| Formula | Space group | measured | Method | Remark | Result |
|---|---|---|---|---|---|
| Ba2HoInSe5 | Cmc21 | - | HSE | 4f levels left out | calculated minimum direct energy gap 2.05 eV; calculated energy gap including spin-orbit interaction 1.95 eV |
| cubic K2CsSb | - | band gap 1.0 eV (cubic, AlCu2Mn type, p-type), band gap 1.0 eV | HSE06+D3 | - | calculated minimum direct energy gap 2.08 eV; calculated energy gap including spin-orbit interaction 1.85 eV; ρ 3.77 g/cc; decomposition energy ΔEd (compound minus competing phases) -38 meV per atom |
| Sn3Br4F8 | No. 14 | - | HSE | - | calculated minimum direct energy gap 2.84 eV; calculated energy gap including spin-orbit interaction 2.74 eV |
| SnPtZr | No. 216 | - | HSE | - | calculated minimum direct energy gap 2.16 eV; calculated energy gap including spin-orbit interaction 1.18 eV |
| KLi2NbS4 | I-42m | - | HSE | - | calculated minimum direct energy gap 3.03 eV |
| ScSbSe3 | No. 160 | - | HSE | - | calculated minimum direct energy gap 1.24 eV; calculated energy gap including spin-orbit interaction 0.99 eV |
| MoWO6 | No. 11 | - | HSE | - | calculated minimum direct energy gap 3.68 eV; calculated energy gap including spin-orbit interaction 2.70 eV |
| Na2ZnSe2 | Ibam | band gap 2.9 eV (powder, diffuse reflectance) | HSE | - | calculated minimum direct energy gap 2.94 eV; calculated energy gap including spin-orbit interaction 2.81 eV |